Simulation summary

formula, space group, case, experimental value, method, remark, result
cubic BaNbO3, -, (110)-plane biaxial strain: +2%, -, HSE06, -, density of states within about 0.2 eV of the Fermi level 0.176 states/eV per atom
Sc3Pd2Sn4, "P-6, No. 174", -, -, rev-vdW-DF2, -, density of states within about 0.2 eV of the Fermi level 0.765 states/eV per atom
Pb4HgSeTe4, "I4/mmm, No. 139", -, -, SCAN, -, volume 32.8 Å³/atom
InLuGe2O7, C2/m, -, -, BEEF-vdW, -, calculated smallest direct gap 2.716 eV
Ba2Ag4Sn3Pb, "P-4m2, No. 115", -, -, PBEsol, -, formation energy -0.40 eV/atom
CaRuO4, I41/amd, -, -, OFR2, -, largest spin moment on one atom 0.997 μB
Cs2RhCl4IBr, "I4mm, No. 107", -, -, vdW-DF-C09, -, magnetic moment 0.11 μB/atom
Ni3N2, "R-3c, No. 167", -, -, AM05, -, calculated band gap 0.00 eV
Ru5Ni2Sn4, "P3m1, No. 156", -, -, r2SCAN, -, density 10.24 g/cm³; mean distance to the nearest neighbour 2.608 Å; lattice constant a 4.361 Å; lattice constant c 10.80 Å; mean distance from the Sn site to its first shell of neighbours 2.785 Å
RhCo5Ir3, "Imm2, No. 44", -, -, PBEsol, doubtful, formation energy 0.04 eV/atom
MnTeS2, "R-3m, No. 166", (0001)-plane biaxial strain: -1%, -, PBEsol, doubtful, magnetocrystalline anisotropy (positive for an easy axis) -0.127 meV/atom
In7Te, Fm-3m, +0.8% uniaxial strain along [111], -, HSE06, doubtful, density of states within about 0.2 eV of the Fermi level 0.393 states/eV per atom
HfNb3Co8Al4, Pm-3m, -, -, SevenNet-l3i5 (machine-learned potential), -, volume 13.4 Å³/atom
Ti4MoRh3, "P4/mmm, No. 123", -, -, rSCAN, -, density of states within about 0.2 eV of the Fermi level 0.800 states/eV per atom
MgNa2SnS4, P-42m, on the lattice of MgAg2SnS4, -, HSE06, -, calculated band gap 3.02 eV
Ti3Co2PtSi3, "Cm, No. 8", -, -, r2SCAN, -, formation energy -0.46 eV/atom
C2H6Hg, "P21/c, No. 14", at a pressure of 1 GPa, -, rev-vdW-DF2, -, electron effective mass 0.82 m_e
ordered Zn0.4Hg0.6S0.2Se0.8, "R3m, No. 160", -, -, r2SCAN, -, volume 26.1 Å³/atom
MgZn4SSe4, R3m, -1.5% biaxial strain in the (10-10) plane, -, MACE-MPA-0 (machine-learned potential), -, volume 23.3 Å³/atom
InNbO4, "P-1, No. 2", -, InNbO4 (P2/c): volume = 11.96 Å³/atom (diffraction), HSE06, -, volume 11.5 Å³/atom
Ba2Mg6Si2Ge, "Imm2, No. 44", -, -, r2SCAN, -, volume 26.0 Å³/atom
Cd2GaBiO6, "R3, No. 146", -, -, TPSSh, -, calculated smallest direct gap 0.870 eV
BaTiO3, "Amm2, No. 38", -, "a = 3.99, b = 5.669, c = 5.682 Å (diffraction, on the paper's own axes); BaTiO3 (P4mm): density = 6.017 g/cm³", HSE06, -, lattice constant a 3.941 Å; lattice constant b 5.711 Å; lattice constant c 5.753 Å; density 5.982 g/cm³; mean distance to the nearest neighbour 2.047 Å; shortest distance from Ba to its first shell of neighbours 2.757 Å
MgScTa, "I4mm, No. 107", -, -, PBEsol, -, elastic Debye temperature 266.1 K